First-principles data

tetragonal Sn2ZnY (#129), (100) face, 4.3 Å slab
functional: DFT (r2SCAN)
E_vac − EF: 4.19 eV

L12 Rh3Ta
functional: MACE-MPA-0 (machine-learned potential)
mean atomic volume: 14.9 Å³ per atom
experiment: volume 14.38 Å³/atom (diffraction)

ordered InSe0.5S0.5, freestanding sheet
functional: DFT-PBEsol
ionization potential: 6.19 eV

Co3IrPt4Si4 (I-42m)
functional: hybrid DFT (HSE06)
remark: doubtful: it includes the strain energy of another functional's geometry
ΔEf: -0.49 eV/atom

monoclinic CuYMg11 (#12), neutral Cu-on-Mg antisite defect (Cu_Mg) (next to 1 Cu, 12 Mg and 1 Y), 52 atoms per supercell, pure elements as reference
functional: MS-PBEl
remark: doubtful: it includes the strain energy of another functional's geometry
formation enthalpy: 0.31 eV

orthorhombic InBa (#63), (001) face, 11.0 Å slab
functional: DFT (r2SCAN)
density of states within about 0.2 eV of the Fermi energy: 0.908 states/eV per atom

hexagonal InNb4C2Se (#187), (11-20) face, 6.5 Å slab
functional: DFT (r2SCAN)
surface formation energy: 2.03 J/m2

orthorhombic ZnCaO2 (#62)
functional: DFT-PBEsol
average electron effective mass: 0.34 m_e

orthorhombic ordered Ge0.5Si0.5C (#40), (100) face, 10.6 Å slab
functional: hybrid DFT (HSE06)
remark: doubtful: it includes the strain energy of another functional's geometry
surface formation energy: -0.28 J/m2

monoclinic ordered Cd0.8Hg0.2S0.6Te0.4 (#8), neutral Hg-on-Te antisite defect (Hg_Te) (next to 2 Cd and 2 Hg), 30 atoms/cell
functional: mBEEF
computed largest Eg near the Fermi energy: 0.869 eV
computed energy separation between the highest filled and lowest empty states: 0.869 eV

CuBC4N4 (P-43m), Sc substituting for Cu, 1 in 4
functional: DFT (r2SCAN)
unit cell dimension a: 5.449 Å
average bond length at the dopant site (4 nearest neighbors): 2.125 Å
atomic volume change ΔΩ/Ω0: 3.596 %

tetragonal BaGeAs2 (#122), (110) face, 10.5 Å slab
functional: DFT-PBEsol
EA: 3.30 eV